Simulation summary

r2SCAN meta-GGA predicts that Zr2CdC (P63/mmc, #194) has a theoretical band-gap energy of 0.00 eV.
HSE06 hybrid DFT predicts that calciotantite (CaTa4O11) has a theoretical band-gap energy of 5.15 eV. As measured, CaTa4O11 (P6322) has a band gap of 4.4 eV (powder).
HSE06 hybrid DFT gives Ba8SrAu4ReO16 (Pm, #6) a theoretical band-gap energy of 2.28 eV.
HSE06 hybrid DFT predicts that SrMo2O5(SeO3)2 (P-1, #2) has a theoretical band-gap energy of 3.69 eV.
HSE06 hybrid DFT gives AgUBr6 (C2) a theoretical band-gap energy of 2.31 eV.
HSE06 hybrid DFT predicts that BaEr2O4 (Pnma) (remark: 4f levels left out) has a theoretical band-gap energy of 4.81 eV.
r2SCAN meta-GGA gives Al2SiO4(OH)2 (Pna21, #33) a theoretical band-gap energy of 6.49 eV.
DD-r²SCANH with spin-orbit coupling predicts that RuO4 (P-43n) has a theoretical band-gap energy of 4.87 eV.
HSE06 hybrid DFT gives AlGeO3 (P-31m, #162) a theoretical band-gap energy of 5.09 eV.
HSE06 hybrid DFT predicts that HgCN5H2 (P21/c, #14) has a theoretical band-gap energy of 4.46 eV.
r²SCANh gives Zn8Sn15SiO40 (Cm, #8) a theoretical band-gap energy of 2.67 eV.
DD-r²SCANH with spin-orbit coupling gives BaP2 (P21/c) a theoretical band-gap energy of 1.27 eV.
r²SCANh gives Zn12Ge5O21(SO3) (P1, #1) a theoretical band-gap energy of 2.78 eV.
GW (G₀W₀@r²SCAN) predicts that beryllium diphosphide (P21/c, #14) has a theoretical band-gap energy of 1.95 eV.
HSE06 hybrid DFT predicts that Cu2HgSiTe3S (Cm, #8) has a theoretical band-gap energy of 0.80 eV.
HSE06 with spin-orbit coupling gives TeSe (P3121, #152) a theoretical band-gap energy of 0.86 eV. Measurements on Se0.5Te0.5 (alloy, P3121) find an optical gap of 0.75 eV (approximate, nominal composition, optical absorption).